At the hybrid DFT (HSE06) level, AgW6Se8 [R-3] shows a calculated band gap of 0.00 eV.

According to SevenNet-0 (machine-learned potential), ScSb [P63/mmc] (started as wurtzite) has a bulk modulus of 53 GPa. Measurements on ScSb (Fm-3m) find a bulk modulus of 58 GPa (powder, synchrotron X-ray diffraction under pressure).

At the DFT (PBEsol) level, Cu2La2O5 [Pbam] (-1.6% (100) biaxial strain) shows a volume of 11.9 Å³/atom. In experiments on unstrained Cu2La2O5 (Pbam), the volume is 12.44 Å³/atom (10 K, diffraction).

At the DFT (r2SCAN) level, Ni3Pt3Ti2 [Pmmm] (+0.5% uniaxial strain parallel to [010]) shows a lattice constant a of 3.710 Å, a lattice constant b of 3.815 Å, a lattice constant c of 7.551 Å, a density of 13.32 g/cm³, a mean distance to the nearest neighbour of 2.615 Å and a shortest distance from Pt to its first shell of neighbours of 2.598 Å.

According to DFT (r2SCAN), SnPbAl2Rb2 [P4mm] (remark: doubtful) has a reflectance at 589 nm of 54.29 % and an extinction coefficient at 589 nm of 3.032.

According to hybrid DFT (HSE06), BaMn2As2O [P4/mmm] (spins up-up-down) has a net magnetic moment of 0.44 μB/atom.

According to DFT (PBEsol), MoTi2HfC2N2 [C2] (Imm2 atomic arrangement) has a calculated band gap of 0.00 eV.

At the DFT (PBEsol) level, PdSc2Sb3 [P-4m2] (+1.5% (001) biaxial strain, out-of-plane dimension fixed) shows a density of states within about 0.2 eV of the Fermi level of 0.683 states/eV per atom, an energy relative to the unstrained cell of 6.247 meV/atom and a mean in-plane stress, positive in tension of 2.901 GPa.

At the hybrid DFT (HSE06) level, Sn2MgSrSe4 [Imma] (Imma ordering, 62% unlike pairs) shows a calculated band gap of 0.17 eV.

According to DFT (PBEsol), PtRh2Zr3 [P4/mmm] has a lowest optical phonon at the zone centre (negative if imaginary) of 44.03 cm⁻¹.

According to r2SCAN0, C7H8Cl2O4 [C2] has a calculated smallest direct gap of 6.425 eV.

According to mBJ, BaSrCl4 [P4/mmm] (+2.4% biaxial strain in the (110) plane, other dimensions held) has a hole mass (harmonic mean over directions) of 1.488 m_e.